Simulation summary

According to hybrid DFT (HSE06), In<sub>6</sub>IrO<sub>12</sub> [R-3] has a calculated least direct gap of 1.91 eV.
At the hybrid DFT (HSE06) level, NpPuBr<sub>5</sub> [P2<sub>1</sub>/m] shows a calculated least direct gap of 0.72 eV.
At the hybrid DFT (HSE06) level, K<sub>2</sub>NaGaO<sub>3</sub> [Cmme] shows a calculated least direct gap of 4.36 eV and a calculated band gap with spin-orbit coupling of 4.34 eV.
At the r2SCAN+U level, Ag<sub>2</sub>CuCoO<sub>4</sub> [P2/m] shows a calculated least direct gap of 0.45 eV.
According to r2SCAN+rVV10, zinc tetrafluoroborate [C2/c] has a calculated least direct gap of 7.12 eV.
At the hybrid DFT (HSE06) level, Ag<sub>2</sub>V<sub>2</sub>O<sub>7</sub> [C2/m] shows a calculated least direct gap of 1.99 eV.
According to DFT (r2SCAN), CaAgVO<sub>4</sub> [P2<sub>1</sub>/m] has a calculated least direct gap of 3.18 eV.
According to hybrid DFT (HSE06), Ce1 Cl8 Cs1 Pb2 [P2/m] has a calculated least direct gap of 3.98 eV.
At the hybrid DFT (HSE06) level, PdIr<sub>2</sub>O<sub>6</sub> [P321] shows a calculated least direct gap of 1.11 eV.
At the hybrid DFT (HSE06) level, Gd<sub>2</sub>W<sub>2</sub>O<sub>9</sub> [P-1] shows a calculated least direct gap of 4.48 eV and a calculated band gap with spin-orbit coupling of 4.45 eV.
According to hybrid DFT (HSE06), Fe<sub>2</sub>O<sub>2</sub>(TeO<sub>3</sub>) [P2<sub>1</sub>/c] has a calculated least direct gap of 3.56 eV and a calculated band gap with spin-orbit coupling of 3.40 eV.
According to hybrid DFT (HSE06), LiPuBr<sub>6</sub> [C2/m] has a calculated least direct gap of 1.38 eV.
According to r2SCAN+U, Np<sub>2</sub>O<sub>2</sub>Cl<sub>4</sub>F [C2/m] has a calculated least direct gap of 1.76 eV and a calculated band gap with spin-orbit coupling of 1.68 eV.
At the GW (G0W0 from r2SCAN) level, Sc<sub>6</sub>MoO<sub>12</sub> [R-3] shows a calculated least direct gap of 4.17 eV, a quasiparticle weight at valence top of 0.74, a quasiparticle weight at conduction bottom of 0.76, a calculated band gap with spin-orbit coupling of 4.08 eV and a calculated least direct gap with spin-orbit coupling of 4.13 eV.
According to hybrid DFT (HSE06), AgBiSnS3 [P21/m] has a calculated least direct gap of 1.60 eV, a calculated band gap with spin-orbit coupling of 1.25 eV and a calculated least direct gap with spin-orbit coupling of 1.25 eV.
At the hybrid DFT (HSE06) level, Li<sub>2</sub>Pd(SO<sub>4</sub>)<sub>2</sub> [P-1] shows a calculated least direct gap of 3.68 eV and a calculated band gap with spin-orbit coupling of 3.64 eV.
At the hybrid DFT (HSE06) level, BiCm<sub>3</sub>O<sub>3</sub> [C2/m] shows a calculated least direct gap of 0.56 eV.
At the hybrid DFT (HSE06) level, BaPtUO<sub>6</sub> [P-31c] shows a calculated least direct gap of 3.03 eV, a calculated band gap with spin-orbit coupling of 2.81 eV and a calculated least direct gap with spin-orbit coupling of 2.81 eV.
According to hybrid DFT (HSE06), Al<sub>5</sub>O<sub>3</sub>N<sub>3</sub> [Pmm2] has a calculated least direct gap of 5.18 eV and a calculated band gap with spin-orbit coupling of 5.04 eV.
At the hybrid DFT (HSE06) level, Li2Al2Si3O10·2H2O [Fdd2] shows a calculated least direct gap of 6.71 eV and a calculated band gap with spin-orbit coupling of 6.71 eV.
At the hybrid DFT (HSE06) level, Li9CrN5 [P-1] shows a calculated least direct gap of 2.26 eV and a calculated band gap with spin-orbit coupling of 2.24 eV.
At the hybrid DFT (HSE06) level, Ca<sub>3</sub>Mn<sub>2</sub>O<sub>7</sub> [Cmcm] shows a calculated least direct gap of 2.69 eV. Experiment gives Ca3Mn2O7 (Cmc21) a band gap of 1.29 eV (polycrystal, 295 K, diffuse reflectance).
At the hybrid DFT (HSE06) level, Li<sub>4</sub>CoMnO<sub>6</sub> [C2] shows a calculated least direct gap of 2.99 eV.
According to DFT (r2SCAN), Rb<sub>3</sub>ScNb<sub>2</sub>O<sub>8</sub> [P-3m1] has a calculated least direct gap of 4.61 eV.